Calculated properties

## shcherbinaite (divanadium pentoxide)
r2SCAN+D3(BJ) results
V/N: 12.4 A^3/atom
measured: volume 12.80 Å³/atom (292 K, diffraction)

## K₃CsSe₂S₄ (Cm)
PET-OMAD-S+D3(BJ) (machine-learned potential) results
V/N: 26.3 A^3/atom

## AlZr₃Hf₄ (P6̄m2)
DFT-PBEsol results
V/N: 21.1 A^3/atom

## Ta4Nb4CP7 (Imm2)
DFT-PBEsol results
V/N: 15.1 A^3/atom